Within r2SCAN meta-GGA, GaTaO4 (I41md) (remark: no self-trapped carrier was found) is found to have an electron self-trapping energy of 0.00 eV.

LiTm2PS2 (P-3m1) was studied in r2SCAN meta-GGA (remark: 4f levels left out), where its theoretical least direct gap equals 1.93 eV.

CsMgTeBr (P-42m) was studied in r2SCAN+rVV10, where its density equals 4.00 g/cm³, its energy above competing phases equals 50 meV/atom and its cohesive energy equals 3.14 eV/atom.

the TiNiSi-type MnCoGe (210) surface was studied in r2SCAN meta-GGA, where its work function equals 4.6 eV.

Rh5HgSn6 (P4/mmm) was studied in r2SCAN, with faces that a learned potential relaxed and DFT didn't, where its formation energy of a 5 nm particle, from slabs that a learned potential relaxed and DFT didn't equals -0.113 eV per atom.

LaBi2CuO4Br2 (I-4m2) was studied in HSE06 hybrid DFT, where its volume equals 19 Å³ per atom.

W4O13 (P1) was studied in r2SCAN meta-GGA, where its formation energy equals -2.2 eV per atom.

CsSiF5 (C2) was studied in r2SCAN+rVV10, where its shear modulus equals 3 GPa and its Young's modulus equals 8 GPa.

Cs8(NO2)(N3)7 (Pmm2) was studied in HSE06 hybrid DFT, where its theoretical band gap equals 4.3 eV.

Within r2SCAN+rVV10, thortveitite-type Y2Si2O7 is found to have a formation energy of -3.5 eV per atom.

Within HSE06 hybrid DFT, orthorhombic Ag2CrO4 is found to have a volume of 14 Å³ per atom. Experimentally, it has a volume of 13.99 Å³/atom (diffraction).

Within the study of a defect (r2SCAN, against HSE06's band edges), H(i) in β-SiB3 is found to have a defect's formation energy in mid-gap, under the growth that favours it of 1.41 eV.

Zn8Ga3CrO8N4 (P1) was studied in r2SCAN meta-GGA, where its shear modulus equals 47 GPa and its Young's modulus equals 130 GPa.

Within HSEsol, Cu16Zn8InSn7HTe7Se24 (Cm) is found to have a density of 5.80 g/cm³ and an energy above competing phases of 47 meV/atom.

Within r2SCAN meta-GGA, the Ca4Zn2As2Te3 (10-13) surface (P-3m1) is found to have a surface energy of 0.3 J/m².

Sn12V5S22 (P-1) was studied in r2SCAN+rVV10 (remark: the magnetic order is undecided), where its largest atomic moment equals 1.26 μB, its magnetisation equals 0.08 T, its size of the spin polarisation at Fermi level equals 36 % and its lead of parallel spins over the best other order equals 0.0 meV per magnetic atom.

WOsIr2 (Cmcm) was studied in r2SCAN meta-GGA, where its formation energy equals -0.3 eV per atom.

Within r2SCAN meta-GGA, CdAl2O4 (Pnma) is found to have a theoretical band gap of 3.5 eV.

Within r2SCAN meta-GGA, MgZrTa2O8 (C2/c) is found to have a formation energy of -3.3 eV per atom.

Within r2SCAN meta-GGA, Lu2O2(CN2) (P-3m1) is found to have a formation energy of -2.4 eV per atom.

Within r2SCAN meta-GGA, ZrAu3 (Pmmn) is found to have a bulk modulus of 159 GPa.

Within G0W0 from r2SCAN, InGa3(BO3)4 (P2_1/c) is found to have a theoretical band gap by G0W0 of 6.86 eV.

Within r2SCAN meta-GGA, Zr15Ge6C10 (P-3m1) is found to have a magnetic moment of 0.0 μB per atom.

the Th2O2S (001) surface (I4/mmm) was studied in r2SCAN meta-GGA, where its surface energy equals 0.4 J/m².